DFT results

orthorhombic MnTi$_{6}$TeO$_{16}$ (Fmmm) / r²SCAN+U / volume per atom: 10.7 Å^3/atom
Hg2In4Bi3 (R-3m) / r2SCAN meta-GGA / volume per atom: 28.5 Å^3/atom
orthorhombic RbAgO$_{2}$ (Pmmm) / r2SCAN meta-GGA / volume per atom: 17.3 Å^3/atom
orthorhombic Ca$_{4}$SnSBr$_{2}$ (Cccm) / r²SCAN+rVV10 / volume per atom: 28.3 Å^3/atom
MnFeIr4 (P4/mmm) / r2SCAN meta-GGA / volume per atom: 13.7 Å^3/atom
rhombohedral KGdSe$_{2}$ (R$\bar{3}$m) / r2SCAN meta-GGA / volume per atom: 29.7 Å^3/atom
monoclinic LiMnVO$_{5}$ (C2) / r²SCAN+U / volume per atom: 12.1 Å^3/atom
monoclinic Fe$_{2}$TiS$_{4}$ (C2/m) / r2SCAN meta-GGA / volume per atom: 16.8 Å^3/atom
orthorhombic ScCrP (Pnma) / r2SCAN meta-GGA / volume per atom: 15.4 Å^3/atom
CaCo2MnO6 (Cmcm) / r2SCAN meta-GGA / volume per atom: 11.2 Å^3/atom
tetragonal Cs$_{2}$AlH$_{5}$ (P4/mmm) / r2SCAN meta-GGA / volume per atom: 19.9 Å^3/atom
MoSi2-type Hf2Cu (I4/mmm) / r2SCAN meta-GGA / volume per atom: 18.5 Å^3/atom; vs measured: volume = 18.64 Å³/atom (diffraction)